Calculated properties

[hybrid DFT (HSE06)] tetragonal Ti2Ni in I4/mcm: atomic volume = 15 A^3/atom [measured: Ti2Ni (Fd-3m): volume = 14.94 Å³/atom (diffraction)]
[DFT-PBEsol] orthorhombic TiIr in Pmma: atomic volume = 15 A^3/atom [measured: TiIr (P4/mmm): volume = 14.74 Å³/atom (diffraction)]
[MACE-MPA-0 (machine-learned potential)] rhombohedral CaLa2PbO6 in R-3: enthalpy of formation = -2.7 eV/atom
[PET-MAD-S 1.6 (machine-learned potential)] tetragonal Pb2CdSSe2 in I4mm, (001) in-plane biaxial strain of -1.6%: atomic volume = 26 A^3/atom
[DFT-PBEsol] tetragonal Ca3In2O6 in I4/mmm (remark: without LO-TO splitting): highest phonon wavenumber at q = 0 (without LO–TO splitting) = 679 1/cm
[rMS-RPBEl] USb2 in P4/nmm: N(E) within ~0.4 eV of EF = 2.093 states/eV per atom, largest single-site spin moment (m_max) = 1.906 μB [measured: ordered moment = 1.9 μB (ZrSiS type, for U)]
[r²SCAN+SOC] monoclinic La8Bi2Te4SeS in C2/m: N(E) within ~0.4 eV of EF = 0.537 states/eV per atom
[rev-vdW-DF2] trigonal Hf4SnS7Se3 in P3m1: atomic volume = 23 A^3/atom
[DFT (LDA)] cubic NaBaTiBiO6 in F-43m, (001) in-plane biaxial strain of +1% (remark: doubtful): reciprocal of the direction-averaged inverse hole effective mass = 1.284 m_0
[DFT-PBEsol] full-Heusler ZrCo2Ga, (001) in-plane biaxial strain of -1%: μ_orb of the most magnetic element = 0.015 μB, strain energy = 2.286 meV per atom, mean biaxial stress (tension positive) = -2.473 GPa
[hybrid DFT (HSE06)] monoclinic Li3NbS2Se2 in Cc, Cc configuration, 67% heteroatomic pairs (remark: doubtful: a label or description may not fit the structure that was computed): ΔE vs. Cmm2 order = 0.927 meV per atom
[hybrid DFT (HSE06)] rhombohedral LaGaO3 in R-3c: atomic volume = 12 A^3/atom [measured: volume = 11.91 Å³/atom (diffraction)]
[HISS] Sc2RhCu in Fm-3m: atomic volume = 17 A^3/atom
[hybrid DFT (HSE06)] tetragonal Fe4Ge in I4/m, up-up-down magnetic order: calculated bandgap energy = 0.0 eV
[DFT-PBEsol] Nb2Mn3Pd in P63/mmc: N(E) within ~0.4 eV of EF = 0.987 states/eV per atom, shear modulus (VRH average) = 104.2 GPa, Young's modulus (Voigt–Reuss–Hill average) = 274.9 GPa, second-order elastic constant C11 = 408.3 GPa, second-order elastic constant C12 = 178.2 GPa, second-order elastic constant C13 = 178.5 GPa
[DFT (r2SCAN)] orthorhombic Ca2RuO4 in Cmce, under 8 GPa pressure: net magnetization = 0.3 μB per atom
[vdW-DF2] tetragonal PbWO4 in I4_1/amd: bulk modulus = 62 GPa [measured: PbWO4 (I41/a): bulk modulus = 67 GPa]
[PBE0@PBE] monoclinic Ga2AlP3 in Cm: calculated bandgap energy = 2.8 eV
[r²SCAN+D3(BJ)-ATM] orthorhombic Si2C3 in Imma, (010) in-plane biaxial strain of +0.8% (remark: doubtful: the k-mesh, or the interpolation on it, may be too coarse): N(E) within ~0.2 eV of EF = 0.203 states/eV per atom
[DFT (r2SCAN)] tetragonal CaScIn6 in P4/mmm: enthalpy of formation = -0.4 eV/atom
[DFT (LDA)] rhombohedral In2ZrCl6 in R-3: reciprocal of the direction-averaged inverse hole effective mass = 0.866 m_0
[DFT-PBEsol] trigonal BaScRhO6 in P-31c: net magnetization = 0.2 μB per atom
[HISS] hexagonal NpAlGa in P6/mmm, (0001) in-plane biaxial strain of +3.6% (remark: doubtful: the cells may be in different spin or electronic states, so their differences needn't come from the stated change): net magnetization = 1.4 μB per atom
[DFT (LDA)] trigonal BaSrCo4O8 in P-31m, with the lattice vectors of BaSrFe4O8: net magnetization = 0.6 μB per atom